TaVGa in Imma, +1% biaxial strain in the (100) plane, other dimensions held / optB88-vdW / computed E_gap: 0.0 eV
B4 MgSe / r2SCAN / softest optical mode frequency at q = 0 (negative if unstable): 60.67 1/cm / mean κ_lat (T = 300 K): 25.22 W m-1 K-1 / lattice thermal conductivity perpendicular to the c axis at 300 K: 23.98 W m-1 K-1 / c-axis lattice thermal conductivity at 300 K: 27.69 W m-1 K-1 / orientation-averaged phonon thermal conductivity at 300 K for isotopically pure material: 27.96 W m-1 K-1
orthorhombic Ta2Pb2CGe3 in #25 / r2SCAN / near-Fermi-level density of states (DOS, window half-width ≈ 0.2 eV): 0.430 states/eV per atom
tetragonal CsCaH2F in #123 / optB88-vdW / average volume per atom: 19 Å^3/atom
tetragonal Y2SiMoO8 in #82, -1.2% biaxial strain in the (001) plane / HISS+SOC / computed E_gap: 4.4 eV
WAl in Fd-3m / SevenNet-0 (machine-learned potential) / softest optical mode frequency at q = 0 (negative if unstable): 113.2 1/cm
trigonal platinum zinc silicide Pt2Zn2Si in #164 / MS1 / near-Fermi-level density of states (DOS, window half-width ≈ 0.2 eV): 0.297 states/eV per atom
trigonal CsKLiInCl6 in #156 / PBEsol / orientationally averaged effective hole mass (harmonic average): 1.711 m0
orthorhombic intermetallic V5Pd in #65, at 4.5 GPa / HSE06 (remark: without LO-TO splitting) / highest-frequency Γ mode without LO–TO splitting: 315 1/cm
orthorhombic Cd2STe in #31, at 1.5 GPa / HSE06 / computed min. direct gap: 1.306 eV
tetragonal potassium barium tantalum oxide K2BaTa2O7 in #139 / AM05 / computed min. direct gap: 2.443 eV
Hf3ZrSe6Te2 in P2/m / rVV10 / ΔE_f: -1.2 eV atom⁻¹
monoclinic Li3H3P2 in #6 / r2SCAN+D4 (remark: doubtful) / ΔE_f: -0.4 eV atom⁻¹
rhombohedral Hg2Zn5STe6 in #160 / LC-ωPBE+SOC / computed min. direct gap: 4.372 eV
CSi7 in Cm / TASK / computed E_gap: 0.0 eV
monoclinic Be4TeS3 in #6 / r2SCAN+rVV10 (remark: without LO-TO splitting) / highest-frequency Γ mode without LO–TO splitting: 643 1/cm
tetragonal B2AsN in #115, +1% biaxial strain in the (001) plane / rev-vdW-DF2 / average volume per atom: 10 Å^3/atom
triclinic TeICl in #1 / r2SCAN+D3(BJ) / average volume per atom: 35 Å^3/atom
alpha-FeSi2 / SevenNet-l3i5 (machine-learned potential) / softest optical mode frequency at q = 0 (negative if unstable): 250.9 1/cm
tetragonal hafnium silicide Hf2Si in #140 / PET-OMAD-S (machine-learned potential) / average volume per atom: 18 Å^3/atom
tetragonal In2GaAsSb2 in #119 / r2SCAN+SOC / ΔE_f: -0.3 eV atom⁻¹
tetragonal strontium gold nitride Sr4Au2N in #139 / r2SCAN+SOC / ΔE_f: -0.7 eV atom⁻¹
triclinic Hf2Cl4IBr3 in #1 / HSE06+D3 / average volume per atom: 33 Å^3/atom
rhombohedral potassium scandium niobium oxide KSc2NbO6 in #146 / PBEsol / ΔE_f: -3.0 eV atom⁻¹
orthorhombic gold antimonide AuSb2 in #58 / r2SCAN / average volume per atom: 27 Å^3/atom [lab value: AuSb2 (Fm-3m): volume 24.57 Å³/atom (diffraction)]
tetragonal VNb3C2N2 in #123 / r2SCAN+SOC / near-Fermi-level density of states (DOS, window half-width ≈ 0.2 eV): 0.510 states/eV per atom
tetragonal barium yttrium zinc selenide BaY2ZnSe5 in #140 / PBEsol / average volume per atom: 24 Å^3/atom
tetragonal intermetallic Mg2Sc2Cd3Zn in #115 / PET-OMat-S (machine-learned potential) / stiffness matrix element C44: 51.43 GPa / Poisson's ratio (Voigt–Reuss–Hill average): 0.277 / polycrystalline longitudinal sound velocity: 4.226 km/s / transverse acoustic velocity v_T in polycrystalline form: 2.346 km/s / Debye temperature from elastic constants: 284.0 K
orthorhombic Ti3CN2 in #71 / PET-OMat-S (machine-learned potential) / softest optical mode frequency at q = 0 (negative if unstable): 236.4 1/cm
D1a WNi4 / PBEsol / near-Fermi-level density of states (DOS, window half-width ≈ 0.4 eV): 0.997 states/eV per atom / shear modulus (VRH average): 107.2 GPa / Young's modulus E in the Hill approximation: 283.2 GPa / stiffness matrix element C11: 372.6 GPa / stiffness matrix element C12: 194.0 GPa / stiffness matrix element C13: 224.0 GPa [lab value: WNi4 (alloy, Fm-3m): Young's modulus 253 GPa (film, nanoindentation)]
Pt3Ag2 in P-3m1 / r2SCAN / softest optical mode frequency at q = 0 (negative if unstable): 30.85 1/cm
tetragonal intermetallic SrYAg2 in #123 / PBEsol+SOC / Fermi-surface average of v_F: 4.371 10⁵ m/s